Simulation summary

At the DFT (PBEsol) level, Pb2SeTe (space group R-3m, no. 166) (+3% (0001) biaxial strain) shows an energy relative to the unstrained cell of 11.00 meV/atom and a mean in-plane stress, positive in tension of 1.858 GPa.
At the MACE-MPA-0 (machine-learned potential) level, GaAlB2N4 (space group R3m, no. 160) shows a bulk modulus of 253 GPa.
At the PET-MAD-S 1.6 (machine-learned potential) level, SiO2 (space group Pna2_1, no. 33) shows a volume of 14.6 Å³/atom. Measurements on SiO2 (P3221) find a volume of 13.03 Å³/atom (diffraction).
At the DFT-LDA level, CoC2N2S2 (space group C2/m, no. 12) (remark: doubtful) shows a volume of 13.7 Å³/atom. Experiment gives it a volume of 16.72 Å³/atom (300 K, diffraction).
According to r2SCAN meta-GGA, Cs2Ac2SeS3 (space group Pm) (-0.8% uniaxial strain along [100]) has a lattice constant a of 7.759 Å, a lattice constant b of 4.526 Å, a lattice constant c of 8.626 Å, a density of 5.149 g/cm³, a mean distance to the nearest neighbour of 3.171 Å and a shortest distance from Ac to its first shell of neighbours of 3.010 Å.
According to HSE06 hybrid DFT, TiRu2 (space group P-6m2, no. 187) (using the MoRu2 cell parameters) has a density of states within about 0.2 eV of the Fermi level of 0.792 states/eV per atom.
According to DFT (PBEsol), Pb2SiGe2 (space group Cm) has a bulk modulus of 47 GPa.
At the HSE06 hybrid DFT level, Sr2Cu3O5 (space group Cmmm, no. 65) shows a computed band gap of 0.00 eV.
According to DFT (PBEsol), Zr4LiCu (space group Cmmm, no. 65) has a volume of 19.1 Å³/atom.
According to DFT (PBEsol), BaPdNiSi (space group R3m, no. 160) has a phonon-limited resistivity at 300 K of 18.4 μΩ cm.
At the SevenNet-l3i5 (machine-learned potential) level, InGa3P2Sb2 (space group Pm, no. 6) (under uniaxial strain of -4.5% in the [100] direction, other dimensions fixed) (remark: without LO-TO splitting) shows a top optical phonon of 333 cm-1.
At the LAK level, MoWReS5Te (space group Cm, no. 8) (remark: doubtful: it includes the strain energy of another functional's geometry) shows an energy of mixing from Mo2ReS5Te and W2ReS5Te in the Cm structure of -8.018 meV/atom.
At the HSE06 hybrid DFT level, La3CoSn (space group Pm-3m, no. 221) ((111) biaxial strain, ε_∥ = +1.6%, ε_⊥ = 0) shows a density of states within about 0.2 eV of the Fermi level of 0.597 states/eV per atom, an energy relative to the unstrained cell of 5.692 meV/atom and a mean in-plane stress, positive in tension of 1.897 GPa.
At the r2SCAN meta-GGA level, chalcopyrite MgSnP2 (under uniaxial strain of +3.6% in the [110] direction, other dimensions fixed) shows a lowest optical phonon at the zone centre (negative if imaginary) of 93.95 cm⁻¹, a mean electronic relative permittivity of 8.285 and a long-wavelength refractive index (mean over directions) of 2.878.
According to r2SCAN meta-GGA, TiTaNbRu3 (space group P4mm) has a lattice constant a of 3.067 Å, a lattice constant c of 9.792 Å, a density of 11.27 g/cm³ and a mean distance to the nearest neighbour of 2.668 Å.
According to PET-OMAD-S (machine-learned potential), rock-salt ZnO (space group Fm-3m) (+0.75% biaxial strain in the (110) plane) has a volume of 9.8 Å³/atom. Experiment gives unstrained ZnO (P63mc) a volume of 11.90 Å³/atom (293 K, diffraction).
At the r2SCAN+D4 level, Ca2MgSbBi (space group Cmc2_1, no. 36) shows a volume of 30.2 Å³/atom.
At the WC level, LiRbTe (space group F-43m, no. 216) (remark: without LO-TO splitting) shows a top optical phonon of 143 cm-1.
At the HSE06 hybrid DFT level, CsKLiBi (space group R3m) (remark: doubtful: two programs disagree under PBEsol) shows a lattice constant c of 21.37 Å.
According to PBEsol+DMFT, BaSrCrTaO6 (space group F-43m, no. 216) (remark: not the ground state) has a computed band gap of 2.87 eV.
According to SevenNet-0 (machine-learned potential), In4AsBi3 (space group P-43m, no. 215) has an energy of formation of -0.02 eV/atom.
According to PBEsol+DMFT, Ni3In2Sn (space group P6/mmm, no. 191) has a largest lasting moment of a d shell in the paramagnet of 0.070 μB, a largest instantaneous moment of a d shell of 0.977 μB and a mass enhancement of the quasiparticles of 1.319.
According to r2SCAN meta-GGA, Sn2SiC (space group P3m1) has a density of states within about 0.2 eV of the Fermi level of 0.135 states/eV per atom.
According to HISS+SOC, Hf3Ru2Ni (space group P4/mmm, no. 123) (using the Hf3Ru2Ir cell parameters) has a density of states within about 0.2 eV of the Fermi level of 0.439 states/eV per atom.
According to HSE06 hybrid DFT, Cu2Ge3O8 (space group C2/m, no. 12) (remark: not the ground state) has a computed band gap of 3.54 eV.
According to DFT (PBEsol), Cd3HgSTe3 (space group Pm, no. 6) (at 1.5 gigapascals) has a volume of 30.7 Å³/atom.
At the DFT (PBEsol) level, Pd2Ni4ZnCd5 (space group I4/mmm, no. 139) (remark: without LO-TO splitting) shows a top optical phonon of 235 cm-1.
According to PET-MAD-S 1.6 (machine-learned potential), GaAl2BSb4 (space group P3m1, no. 156) has a lowest optical phonon at the zone centre (negative if imaginary) of 43.27 cm⁻¹.
According to MS-B86bl, Mn3ZnC (space group Pm-3m) has a net moment of 1.90 μB/atom. As measured, it has a saturation moment per atom of 0.942 μB (cubic perovskite, ferromagnetic cubic phase, extrapolated from 231 K).
According to DFT (PBEsol), BaCaTe2 (space group P4/mmm, no. 123) has a volume of 37.1 Å³/atom.
According to DFT (PBEsol), 2H-Si (-0.75% (0001) biaxial strain) (remark: without LO-TO splitting) has a top optical phonon of 510 cm-1. Experiment gives unstrained Si (4-layer polytype, P63/mmc) a highest zone-centre phonon of 516 cm⁻¹ (powder, Raman at room temperature).
According to HSE06 hybrid DFT, GeSi6C (space group P3m1, no. 156) (using the SnSi6C cell parameters) has a lowest optical phonon at the zone centre (negative if imaginary) of 79.25 cm⁻¹.